Task: estimate the rVV10 result for trigonal ordered Ga0.5Al0.5As0.5Sb0.5 (space group P3m1).
Answer: volume 27.5 A^3/atom

Q: What does DFT-PBE give for YH2F (space group P4/mmm) (at 3 GPa)?
A: The volume is 18.6 A^3/atom.

Q: What does DFT-PBEsol give for orthorhombic AgCuO4 (space group Amm2)?
A: The volume is 10.4 A^3/atom.

Q: What does r2SCAN+D3(BJ) give for Sn5MgO6 (space group P4mm)?
A: The volume is 17.3 A^3/atom.

Task: estimate the PET-OMat-S (machine-learned potential) result for W2GeSi3 (space group Amm2).
Answer: volume 14.1 A^3/atom

Task: estimate the DFT-r2SCAN result for body-centered cubic niobium.
Answer: volume 18.0 A^3/atom
In the lab, it shows a volume of 17.98 Å³/atom (diffraction).

Q: What does DFT-PBEsol give for orthorhombic PdAuAg2 (space group Pmm2) (under biaxial strain of -1% in the (001) plane)?
A: The volume is 16.0 A^3/atom.

Q: What does rigid-ion Morse (force field) give for orthorhombic strontium titanate (space group Imma) (under biaxial strain of -0.8% in the (001) plane) (remark: doubtful)?
A: The volume is 11.9 A^3/atom.
As measured, unstrained SrTiO3 (Pm-3m) has a volume of 11.85 Å³/atom (diffraction).

Q: What does PET-MAD-S 1.6 (machine-learned potential) give for cubic Pt2CuHg (space group Fm-3m)?
A: The volume is 15.8 A^3/atom.

Task: estimate the DFT-PBE result for defect chalcopyrite cadmium indium telluride.
Answer: volume 37.3 A^3/atom
When CdIn2Te4 (I-4) is measured, the volume is 34.10 Å³/atom (diffraction).

Task: estimate the PET-OMAD-S (machine-learned potential) result for rhombohedral Hg6ZnSeTe6 (space group R3m) (uniaxial [0001] strain of +2%).
Answer: volume 33.1 A^3/atom

Task: estimate the MACE-MPA-0 (machine-learned potential) result for orthorhombic AuCuSn2 (space group Pnnm) (uniaxial [010] strain of -1%).
Answer: volume 21.6 A^3/atom

Task: estimate the PBE+D3(BJ) result for trigonal ordered MoReS3.5Se0.5 (space group P3m1) (under biaxial strain of +4.5% in the (0001) plane).
Answer: volume 18.4 A^3/atom

Q: What does vdW-DF-cx give for cubic KHgCl3 (space group Pm-3m)?
A: The volume is 28.2 A^3/atom.

Task: estimate the DFT (LDA) result for trigonal Cd4Zn2SeS5 (space group P3m1).
Answer: volume 22.8 A^3/atom

Task: estimate the SevenNet-l3i5 (machine-learned potential) result for 2H-silicon carbide (space group P6_3mc).
Answer: volume 10.5 A^3/atom
As measured, it has a volume of 10.34 Å³/atom (diffraction).

Q: What does r2SCAN+D3(BJ) give for trigonal NbMoS3Se (space group P3m1) (under 6 GPa)?
A: The volume is 17.6 A^3/atom.

Task: estimate the PET-OMat-S (machine-learned potential) result for monoclinic ordered Zr0.5Ti0.5Si0.75Ge0.25 (space group Pm).
Answer: volume 16.8 A^3/atom

Task: estimate the DFT-PBE result for orthorhombic Al3PN2 (space group Cmc2_1) (uniaxial [001] strain of -3%).
Answer: volume 13.0 A^3/atom

Task: estimate the MACE-MPA-0 (machine-learned potential) result for hexagonal Mn3Fe3Sn2 (space group P-6m2) (under biaxial strain of -1.5% in the (0001) plane).
Answer: volume 14.0 A^3/atom

Q: What does SevenNet-l3i5+D3(BJ) (machine-learned potential) give for InAlO3 (space group R32)?
A: The volume is 10.7 A^3/atom.

Q: What does DFT-PBEsol give for alpha-alane (aluminum hydride)?
A: The volume is 7.9 A^3/atom.
Experimentally, AlH3 (Pnnm) has a volume of 9.52 Å³/atom (293 K, diffraction).

Q: What does DFT (LDA) give for rhombohedral Li2NbOsSe6 (space group R3)?
A: The volume is 19.2 A^3/atom.

Task: estimate the DFT-PBE result for hexagonal InSn (space group P6_3/mmc).
Answer: volume 30.2 A^3/atom

Q: What does DFT-PBE give for tetragonal SnAl2HfO6 (space group P4/mmm) (under 4 GPa)?
A: The volume is 10.1 A^3/atom.

Task: estimate the DFT-r2SCAN result for triclinic ordered In0.5Al0.5Sb0.25P0.25As0.5 (space group P1) (56% unlike-species pairs, P1 ordering).
Answer: volume 26.3 A^3/atom

Q: What does PET-MAD-S 1.6 (machine-learned potential) give for orthorhombic Hf3Ti2NbN6 (space group Amm2) (uniaxial [100] strain of +4.5%)?
A: The volume is 11.3 A^3/atom.

Task: estimate the DFT-PBE result for Sn3Ge2SiN8 (space group Pm) (-0.75% uniaxial strain along [100]).
Answer: volume 14.2 A^3/atom

Q: What does SevenNet-l3i5 (machine-learned potential) give for hexagonal MgCd2S3 (space group P6_3mc) (under 1.5 GPa)?
A: The volume is 24.5 A^3/atom.

Task: estimate the DFT-PBEsol result for Ti2TaNbAl12 (space group Pmmm) (-1% uniaxial strain along [100]).
Answer: volume 15.5 A^3/atom

Q: What does GFN1-xTB (tight binding) give for In2PAs (space group P3m1) (P3m1 order with 50% unlike pairs)?
A: The volume is 27.2 A^3/atom.

Task: estimate the Buckingham (force field) result for trigonal titanium dioxide (space group P3_121) (uniaxial [0001] strain of +1.5%).
Answer: volume 21.4 A^3/atom
Experiment gives unstrained TiO2 (P42/mnm) a volume of 10.38 Å³/atom (diffraction).